Computed values

formula & symmetry & case & lab value & method & remark & V/N [Å3/atom] \\
\hline
NbW3Se6Te2 & Pm & -1.6% uniaxial strain along [010] & - & PBE+D3(BJ) & - & 21.0 \\
Magnéli phase O$_9$V$_5$ & P$\bar{1}$, triclinic & +0.8% isotropic strain within the (001) plane & unstrained O9V5 (P-1): volume 10.09 Å³/atom (diffraction) & PET-OMat-S (machine-learned potential) & - & 10.8 \\
Al$_2$AsP & P3m1, trigonal & - & - & PBE & - & 22.2 \\
Ga$_3$InO$_6$ & R3, rhombohedral & +2.4% isotropic strain within the (0001) plane & - & PBEsol & - & 10.7 \\
AlAs$_2$Ga & P4/mmm, tetragonal & - & - & WC & - & 18.5 \\
GaAlNAs & P3m1 & - & - & revPBE & - & 17.7 \\
cubic O$_3$PbTi & - & at p = 12 GPa & O3PbTi (P4mm) at ambient pressure: volume 12.66 Å³/atom (90 K, diffraction) & RPBE & - & 12.0 \\
LiNaOS & P3m1, trigonal & at p = 10 GPa & - & PBE & - & 13.7 \\
Tl2Ga2SeTe3 & Fmm2 & +0.75% uniaxial strain along [100] & - & MACE-MPA-0 (machine-learned potential) & - & 31.8 \\
Ge$_4$HgNi & P4/mmm, tetragonal & at p = 6 GPa & - & PBEsol & - & 18.2 \\
monoclinic O$_3$W & P2$_1$/c, monoclinic & -0.8% uniaxial strain parallel to [100] & unstrained O3W (P21/c): volume 13.22 Å³/atom (diffraction) & PET-OMAD-S (machine-learned potential) & - & 13.7 \\
MoO$_3$ & Ama2, orthorhombic & - & MoO3 (Pnma): volume 12.68 Å³/atom (293 K, diffraction) & PBE+D3(BJ) & - & 15.5 \\
SbFeSe3 & R3 & +0.8% uniaxial strain along [11-20] & - & PBEsol & - & 22.1 \\
orthorhombic tridymite (O$_2$Si) & C222$_1$, orthorhombic & - & volume 15.08 Å³/atom (diffraction) & MACE-MPA-0 (machine-learned potential) & - & 15.8 \\
GeVZn$_2$ & P4/mmm, tetragonal & - & - & PBEsol & - & 13.8 \\
Ge$_3$HfO$_8$ & Pm, monoclinic & - & - & PBEsol & - & 13.7 \\
Ir$_2$NbNiTi$_2$ & Pmma, orthorhombic & - & - & PBE & - & 14.9 \\
N$_2$TiZr & P4/mmm, tetragonal & -2.4% isotropic strain within the (001) plane & - & PBEsol & - & 10.3 \\
CoGe$_4$NiPd$_2$ & Pm, monoclinic & +0.75% uniaxial strain parallel to [001] & - & SevenNet-0 (machine-learned potential) & doubtful: it relaxed to a cell whose proportions differ from the given one's by over 8% & 15.0 \\
CMoSi & I4mm, tetragonal & - & - & PBEsol & - & 11.4 \\
GePd$_2$ & P6$_3$/mmc, hexagonal & at p = 4.5 GPa & - & r²SCAN & - & 14.6 \\
Nb$_3$S$_7$SeW & P3m1, trigonal & at p = 1.5 GPa & - & rev-vdW-DF2 & - & 18.8 \\
hcp Ag & - & -1.2% isotropic strain within the (0001) plane & unstrained Ag (P63/mmc): volume 17.81 Å³/atom (diffraction) & PET-OMAD-S (machine-learned potential) & - & 16.4 \\
BMn$_6$W$_6$ & Fd$\bar{3}$m, cubic & - & - & PBE & - & 12.9 \\
O$_3$SiZn ilmenite & - & - & O3SiZn (C2/c): volume 11.05 Å³/atom (diffraction) & rigid-ion Morse (force field) & - & 9.1 \\
HPZn$_2$ & P$\bar{6}$m2, hexagonal & - & - & PBEsol & - & 15.7 \\
ClMg$_2$Sb & P3m1, trigonal & - & - & PBEsol & - & 26.9 \\
AuC$_2$N$_2$Na & R$\bar{3}$, rhombohedral & - & - & r2SCAN+rVV10 & - & 16.6 \\
NbO$_6$RuSr$_2$ & I4/m, tetragonal & -0.8% isotropic strain within the (001) plane & - & MACE-MPA-0 (machine-learned potential) & - & 13.0 \\
LaRh$_6$Sn$_4$Y & P6/mmm, hexagonal & - & - & vdW-DF2 & - & 22.3 \\
HfO$_4$Zr & Pc, monoclinic & - & - & AM05 & - & 11.1 \\
CdO$_2$Zn & R3m, rhombohedral & +1% isotropic strain within the (11$\bar{2}$0) plane & - & PBE & - & 14.7 \\